Computed values

Crystal, Space group, Case, Functional, Remark, Calculated energy gap [eV], lab value
CuGePS, R3m, +4.5% shear strain between [0001] and [1-100], HSE06, doubtful, 0.6, -
C4H20Cl6Ir2O6, P-1, "biaxially strained by +1.6% in the (001) plane, cell otherwise fixed", rVV10, -, 1.9, -
Sr-Pt-Au compound Sr6Pt2Au, P-31m, biaxially strained by +1.2% in the (0001) plane, GGA-PBEsol, -, 0.0, -
scheelite-type BaWO4, I41/a, +2% biaxial strain in the (100) plane, LDA, -, 4.6, -
magnesium tin fluoride (Mg3SnF2), Cmcm, under an applied pressure of 1 GPa, GGA-PBEsol, -, 0.0, -
pyrite-type GeN2, Pa-3, -, TASK, -, 3.5, -
Zr-Ta-Cr compound Zr2Ta3Cr, R-3m, uniaxially strained by -1.2% along [1-100], HSE06, -, 0.0, -
tantalum titanium platinum selenide (TaTiPtSe6), Cm, under an applied pressure of 2 GPa, rev-vdW-DF2, -, 0.0, -
Co-Pd-Pt compound Co2Pd2Pt, I4mm, -, HSE06, -, 0.0, -
B6NP4As, P3m1, under an applied pressure of 2.5 GPa, GGA-PBEsol, -, 0.2, -
zinc-blende CdSe, F-43m, -, GW (G0W0 from PBEsol), -, 1.3, "band gap = 1.7 eV (zincblende, 300 K)"
GaAl5In2Te4S4, Cm, biaxially strained by +1.2% in the (100) plane, B3LYP, -, 1.2, -
AlBNP, C2/m, -, LDA, -, 1.2, -
Mn-Co-Ga compound MnCo2Ga3, P4/mmm, under an applied pressure of 12 GPa, WC, -, 0.0, -
Th3P4-type trihafnium tetranitride, -, uniaxially strained by -1.2% along [111], GLLB-SC, -, 2.3, unstrained Hf3N4 (I-43d): band gap = 2.05 eV (soft X-ray absorption and emission spectroscopy)
Ge6SSeTe4, P-3m1, -, LC-ωPBE, -, 3.8, -